Calculated properties

At the r2SCAN+rVV10 level, rhombohedral KYTe2 (R-3m) shows a static permittivity of 11.4.
According to HSE06+D3, tetragonal mercury(II) bromide (I-42d) has a volume of 32.0 Å³/atom. In the lab, HgBr2 (Cmc21) shows a volume of 32.73 Å³/atom (diffraction).
According to r2SCAN meta-GGA, orthorhombic Ra3Al2Ge2 (Immm) has a volume of 34.4 Å³/atom.
At the HSE06 hybrid DFT level, orthorhombic calcium orthoplumbate (Pbam) shows a static permittivity of 13.8.
At the PET-OMat, quasi-harmonic to first order (on a structure that the potential relaxed and DFT didn't) level, tetragonal CaIrSi3 (I4mm) shows a mean linear thermal expansion at 300 K by a learned potential of 10.1 10⁻⁶/K, a mean linear thermal expansion from 300 to 1000 K by a learned potential of 10.9 10⁻⁶/K, a mean Grüneisen parameter at 300 K by a learned potential of 1.56, a thermal expansion along a at 300 K by a learned potential of 15.7 10⁻⁶/K, a thermal expansion along b at 300 K by a learned potential of 15.7 10⁻⁶/K and a thermal expansion along c at 300 K by a learned potential of -1.3 10⁻⁶/K.
According to r2SCAN+rVV10, KPt (P63/mmc) has a net moment of 0.00 μB/atom.
At the r2SCAN meta-GGA level, trigonal CsAg3O2 (P-3m1) shows a volume of 25.3 Å³/atom.
At the isotropic Eliashberg theory in PBEsol level, Ra3Pd2PtHg3 (P-62m) shows a superconducting temperature by isotropic Eliashberg theory of 0.0 K.
At the the Bethe-Salpeter equation (on r2SCAN's bands) level, LuRhCl6 (P312) shows a binding energy of the lowest singlet exciton by the Bethe-Salpeter equation of 2.095 eV, a height of the first bright exciton above the lowest singlet of 1585 meV, a total oscillator strength of the first bright exciton of 0.31 per nm³ and a height of the lowest singlet exciton above the lowest triplet of 416.1 meV.
According to B3LYP, tetragonal Cs2AlH5 (P4/mmm) has an energy of formation of -0.33 eV/atom.
At the r2SCAN+rVV10 level, orthorhombic gallium oxide bromide (Pmmn) shows a static permittivity of 11.2.
At the r2SCAN+rVV10 level, tetragonal potassium dichloroargentate(I) (P4/mmm) shows an energy of formation of -1.43 eV/atom.
According to DFT (PBE), tetragonal LiBa2Bi3 (I4mm) has an energy of formation of -0.71 eV/atom.
At the r2SCAN+rVV10 level, trigonal RbNa2Nb3O9 (P3c1) shows a calculated least direct gap of 2.94 eV.
According to r2SCAN meta-GGA, monoclinic LiNbOF4 (C2) has a volume of 13.4 Å³/atom.
According to HSE06 hybrid DFT, 2H-tungsten telluride (P6_3/mmc) has a calculated band gap of 1.27 eV. Experiment gives WTe2 (Pmn21) a band gap of 0.07 eV (nanostructure, 1 layer, micro-focus laser ARPES at 30-40 K).
At the r2SCAN+rVV10 level, Pb2(CO3)F2 (Cm) shows a calculated band gap of 3.79 eV.
According to r2SCAN+rVV10, rhombohedral RbK2Au3As2 (R-3m) has a density of 6.89 g/cm³, an energy above competing phases of -14 meV/atom and a cohesive energy of 3.09 eV/atom.
At the r2SCAN+rVV10 level, orthorhombic Ca3GeSe4 (Pmn2_1) shows a hole mass in the heaviest direction of 0.30 mₑ, a holes' distance to the next band at their edge of 0.93 eV, an electrons' least distance to the next band, among the states near their edge of 0.15 eV, a holes' least distance to the next band, among the states near their edge of 0.80 eV, a distance from the electrons' edge to the other spin's of 0.00 eV and a distance from the holes' edge to the other spin's of 0.00 eV.
According to r2SCAN+rVV10, KNaMo2O7 (P21) has an energy of formation of -2.22 eV/atom.
At the r2SCAN+rVV10 level, 3R-Lu2CCl2 shows a lowest optical vibration at Γ of 92 cm⁻¹, a highest vibration at Γ, with the longitudinal shift of 590 cm⁻¹ and a mean frequency of the polar vibrations of 177 cm⁻¹.
According to r2SCAN meta-GGA, cubic LiRhPdGe (F-43m) has an energy of formation of -0.62 eV/atom.
According to a calculation of effective masses (r2SCAN on HSE06+D3's structure, without spin-orbit coupling), monoclinic LaMg2I7 (C2/m) has a mean hole mass of 1.57 mₑ, a density-of-states mass of the electrons of 1.43 mₑ, an electron mass in the lightest direction of 0.70 mₑ, an electrons' distance to the next band at their edge of 0.18 eV, a density-of-states mass of the holes of 2.47 mₑ and a hole mass in the lightest direction of 0.84 mₑ.
According to r2SCAN meta-GGA, rhombohedral BeAl3ZrO3(BO3)3 (R32) has a density of 3.78 g/cm³, an energy above competing phases of 123 meV/atom and a cohesive energy of 6.58 eV/atom.